When SrPdH6 [R-3m, no. 166] (-2.25% uniaxial strain along [0001]) is calculated with TPSS, the calculated direct gap Eg,dir is 2.783 eV.
When Ca3NSb [Pm-3m] (at 1.5 GPa) is calculated with DFT (PBEsol), the lowest zone-center optical phonon frequency (negative if imaginary) is 112.8 cm-1, the κl,avg (300 K) is 7.072 W/m·K and the average κL at 300 K (isotopically pure) is 7.212 W/m·K.
We ran HSE06 hybrid DFT on Cr3Rh [Pm-3m, no. 221] and found that its volume per atom is 11.9 Å3/atom.
When TaZr4TiN6 [P4mm, no. 99] is calculated with HSE06 hybrid DFT, the calculated bandgap is 0.00 eV.
We ran DFT (PBEsol) on Fe2CoGa [F-43m, no. 216] and found that its lowest zone-center optical phonon frequency (negative if imaginary) is 218.6 cm-1.
When NiPdSi4 [P4/mmm, no. 123] is calculated with PBEsol+DMFT, the largest paramagnetic-state d-shell local moment at long times is 0.049 Bohr magnetons, the highest instantaneous on-site magnetic moment of the d electrons is 0.980 Bohr magnetons and the quasiparticle mass renormalization is 1.037.
We ran HISS on Ga3Al2N3As2 [R3m, no. 160] and found that its calculated bandgap is 0.00 eV.
When TiPtAg [P4/nmm, no. 129] is calculated with r2SCAN meta-GGA, the ΔEf is -0.57 eV/atom.
When V4MoC4 [I4/m, no. 87] is calculated with r2SCAN+rVV10, the volume per atom is 9.9 Å3/atom.
When PdPtAgGa [I4/mmm, no. 139] (-1% biaxial strain in the (001) plane) is calculated with HSE06 hybrid DFT, the N(E) within ~0.2 eV of EF is 0.211 states/eV per atom, the E_strained − E_unstrained is 1.425 meV per atom and the mean in-plane stress (negative in compression) is -1.311 GPa.
When Ag3NiIn2 [Pm, no. 6] is calculated with DFT (PBEsol) (remark: doubtful), the N(E) within ~0.4 eV of EF is 0.423 states/eV per atom.
We ran DD-r2SCANH+SOC on Ba2Ga2TaNbO10 [P-1] (+2.4% biaxial strain in the (001) plane) and found that its calculated direct gap Eg,dir is 5.708 eV.
We ran TASK on K2Ca2AsP [P-4m2, no. 115] (remark: doubtful) and found that its conduction-band effective mass is 0.83 m_0.
When zinc-blende CdSe [F-43m] (+2% uniaxial strain along [110]) is calculated with Stillinger-Weber (force field), the volume per atom is 28.0 Å3/atom. When unstrained CdSe (P63mc) is measured, the volume is 28.05 Å³/atom (diffraction).
When CaPtSn2Si [I4mm, no. 107] is calculated with HSE06 hybrid DFT (remark: without LO-TO splitting), the top zone-centre optical mode is 389 cm-1.
When Na3AuO [Pm-3m, no. 221] is calculated with DFT (PBEsol) (remark: doubtful), the ε∞ (isotropic average) is 6.458, the κl,avg (300 K) is 1.931 W/m·K, the average κL at 300 K (isotopically pure) is 1.932 W/m·K and the static refractive index n(0) averaged over directions is 2.541.
When Co2Ni3Ag [P4/mmm, no. 123] is calculated with DFT-LDA (remark: doubtful: it includes the strain energy of another functional's geometry), the ΔEf is 0.15 eV/atom.
We ran DFT (PBEsol) on B2NP [Pmn21, no. 31] (at 3 GPa) and found that its volume per atom is 8.4 Å3/atom.
When FrCs2TaO4 [I-42m] is calculated with DFT (PBEsol), the ΔEf is -2.21 eV/atom.
We ran LAK on IrAl3 [P2/c, no. 13] and found that its N(E) within ~0.2 eV of EF is 0.264 states/eV per atom.
When Cs3RbHFBr2 [Pm] is calculated with DFT (PBEsol), the conduction-band effective mass is 0.68 m_0.
We ran DFT (PBEsol) on Ti2AgAl3 [P3m1, no. 156] and found that its ΔEf is -0.11 eV/atom.
When Pt3TeS5 [Cm] is calculated with r2SCAN+D3(BJ), the N(E) within ~0.2 eV of EF is 0.073 states/eV per atom.
When MgHgZn2Se4 [P-4m2, no. 115] is calculated with PET-OMAD-S+D3(BJ) (machine-learned potential), the volume per atom is 24.0 Å3/atom.
When Hf3VC4 [Pm-3m] is calculated with LAK, the ΔEf is -0.81 eV/atom.
When ScTiSnN [P63mc] is calculated with mBEEF, the N(E) within ~0.2 eV of EF is 0.475 states/eV per atom.
When ordered Co4Si0.5Ge0.5 [P4/m, no. 83] is calculated with DFT (PBEsol), the volume per atom is 10.5 Å3/atom.
We ran HSE06 hybrid DFT on BaSr2MgO [P4/mmm] (remark: without LO-TO splitting) and found that its top zone-centre optical mode is 200 cm-1.
We ran PET-OMat-S (machine-learned potential) on Co7In [Fm-3m, no. 225] and found that its incompressibility is 168 GPa.
When gurimite (barium orthovanadate) is calculated with MACE-MPA-0 (machine-learned potential), the volume per atom is 16.7 Å3/atom. Experiment gives it a volume of 15.88 Å³/atom (diffraction).
When La2Ta3NbRu6 [I4mm, no. 107] is calculated with r2SCAN meta-GGA, the ΔEf is -0.36 eV/atom.
When Ti2AgB2 [Cmmm, no. 65] is calculated with r2SCAN+SOC, the volume per atom is 11.9 Å3/atom.